DFT results

MgCl2 (P63mc); rev-vdW-DF2; volume 22.2 Å³ per atom [expt.: MgCl2 (P-3m1): volume = 22.68 Å³/atom (diffraction)]
rhombohedral Cd4MgTe5 (R-3m); GAM; volume 31.1 Å³ per atom